TiIr3SiGe (space group #187), lattice parameters set to TiNi3SiGe values
functional: mBEEF
density of states within about 0.2 eV of the Fermi level: 0.778 states/eV per atom

SrScAgTe3 (space group Cmcm)
functional: PBEsol
shear modulus (Hill average): 20.13 GPa
Young's modulus (Hill average): 52.42 GPa
energy relative to the P21/m structure: 27.79 meV/atom
Poisson's ratio (Hill average): 0.302
longitudinal speed of sound in a polycrystal: 3.389 km/s

Cs2NaMnH6 (space group #164), (0001) biaxial strain, ε = +3%
functional: MACE-MPA-0 (machine-learned potential)
volume: 19.9 Å³ per atom

Pt4CoAl5 (space group #123), strained +1.5% in shear between [001] and [100]
functional: PBEsol
mean distance to the nearest neighbour: 2.586 Å
shortest distance from Pt to its first shell of neighbours: 2.616 Å
longest distance from Pt to its first shell of neighbours: 3.083 Å

FeTi2Si2 (space group #71), strained +4.5% in shear between [001] and [010]
functional: MS0
calculated band gap: 0.00 eV

Sc5Co4Pb (space group #123)
functional: SevenNet-l3i5 (machine-learned potential)
energy of formation: -0.39 eV per atom

gamma-Si3N4 (space group Fd-3m), -1.5% biaxial strain in the (111) plane
functional: r2SCAN
median energy of the optical transitions: 11.39 eV
energy relative to the unstrained cell: 10.85 meV/atom
mean in-plane stress, positive in tension: -13.87 GPa

C3H4I2O2 (space group #14), at 0.5 gigapascals
functional: r²SCAN+D3(BJ)-ATM
calculated smallest direct gap: 2.955 eV

MgNdNi2P2 (space group #164)
functional: PBEsol+SOC
density of states within about 0.2 eV of the Fermi level: 1.032 states/eV per atom
largest spin moment on one atom: 2.895 μB
largest orbital moment on one atom, in size: 1.979 μB

ScB4N5 (space group #82)
functional: HSE06
calculated smallest direct gap: 5.222 eV
hole mass (harmonic mean over directions): 1.522 m_e

Mo3Co2Ni (space group P-6m2), on the lattice of Mo3Ru2Ni
functional: PBEsol
elastic constant C44: 76.51 GPa
largest spin moment on one atom: 0.644 μB

L12 UTl3
functional: PBEsol+U
net moment: 0.00 μB per atom

CaSn2S3 (space group #164)
functional: HSE06
volume: 24.4 Å³ per atom

PbTe (space group P63/mmc)
functional: MACE-MPA-0 (machine-learned potential)
volume: 44.5 Å³ per atom
experiment: PbTe (Fm-3m): volume 33.60 Å³/atom (diffraction)

TaNb3As4 (space group P21/m), at 3 GPa
functional: r2SCAN
volume: 17.9 Å³ per atom

Cd6HgTe7 (space group #160)
functional: PBEsol
remark: doubtful: the gap is so narrow that the bands may be inverted
mean electron mass: 0.03 electron masses